Simulation summary

crystal  space group  functional  result  experiment
rubidium hexafluorosilicate  P$\bar{3}$m1, #164  r2SCAN+rVV10  ΔH$_{f}$ -3.5 eV/atom  Rb2SiF6 (Fm-3m): formation enthalpy = -678.4 kcal/mol (298 K)
KCrCl$_{3}$  C2/c, #15  r2SCAN+U  net magnetization 0.8 μB per atom  -
Rb5Te2Br  R3m  HSE  computed minimum direct band gap 2.61 eV  -
NaEuAsS$_{4}$  Ama2, #40  GGA-PBE  V/N 24 Å3/atom  volume = 24.06 Å³/atom (100 K, diffraction)
TiV$_{4}$O$_{5}$  P$\bar{1}$, #2  r²SCAN  maximum magnetic moment on an individual atom 2.05 μB; μ$_{0M}$ 0.00 T  -
Rb$_{2}$MnCl$_{5}$  P4/mmm, #123  r2SCANh  computed energy band gap 2.0 eV  -
manganese(III) chloride  C2/c, #15  r2SCAN+U  maximum magnetic moment on an individual atom 3.86 μB; μ$_{0M}$ 0.52 T; unsigned degree of spin polarisation at E$_{F}$ 100 %; magnetic energy difference ΔE = E$_{other}$ − E$_{FM}$ (lowest-energy other order) 12 meV per magnetic atom  -
K$_{2}$CoO$_{2}$  Ibam, #72  r²SCAN  computed minimum direct band gap 1.42 eV  -
ThTi$_{2}$Si$_{2}$C  P4/mmm, #123  GGA-PBE  net magnetization 0.0 μB per atom  -
potassium perchlorate  F$\bar{4}$3m, #216  GGA-PBE  V/N 35 Å3/atom  KClO4 (Pnma): volume = 14.80 Å³/atom (120 K, diffraction)
TlVCl$_{3}$  P6$_{3}$/mmc, #194  r2SCAN+U  calculated density 4.74 g/cm³  -
ferroelectric sodium nitrite  -  r2SCANh  computed minimum direct band gap 4.11 eV; calculated density 2.22 g/cm³; formation energy with respect to competing phases 36 meV atom⁻¹  optical gap = 3.14 eV (293 K), density = 2.168 g/cm³ (given as specific gravity)
Ti$_{3}$W$_{5}$Cu$_{6}$  P4mm, #99  GGA-PBE  V/N 15 Å3/atom  -
K2ZnF4  I4/mmm  r2SCAN+rVV10  V/N 15 Å3/atom  volume = 15.42 Å³/atom (diffraction)
bismuth tantalate  C2/c, #15  r²SCAN  calculated density 9.52 g/cm³; formation energy with respect to competing phases 39 meV atom⁻¹; energy of cohesion 5.95 eV/atom  BiTaO4 (phase not stated): density = 9.149 g/cm³ (from XRD lattice parameters)
Li$_{2}$CrMoO$_{4}$  Imma, #74  r2SCAN+U  maximum magnetic moment on an individual atom 2.45 μB; μ$_{0M}$ 0.00 T; magnetic energy difference ΔE = E$_{other}$ − E$_{FM}$ (lowest-energy other order) -151 meV per magnetic atom  -
LiAl$_{2}$SbO$_{6}$  Pmn2$_{1}$, #31  r²SCAN  ΔH$_{f}$ -2.5 eV/atom  -
SrPt  Pnma, #62  r²SCAN  calculated density 8.89 g/cm³; formation energy with respect to competing phases 41 meV atom⁻¹; energy of cohesion 4.60 eV/atom; density of states at the Fermi level 0.08 per eV per atom  -
LaNiP  P$\bar{6}$m2, #187  r²SCAN  V/N 19 Å3/atom  -
aluminum selenide  Cc, #9  r2SCANh  net magnetization 0.0 μB per atom  -
SrCaMn$_{2}$P$_{4}$  Amm2, #38  r²SCAN  ΔH$_{f}$ -1.0 eV/atom  -
LiMn3O6  Pmn21  r2SCAN+U  computed minimum direct band gap 1.04 eV  -
NiPdF$_{4}$  Cmmm, #65  r2SCAN+U  ΔH$_{f}$ -1.8 eV/atom  -
RbGdO$_{2}$  R$\bar{3}$m, #166  HSE  computed energy band gap 5.0 eV  -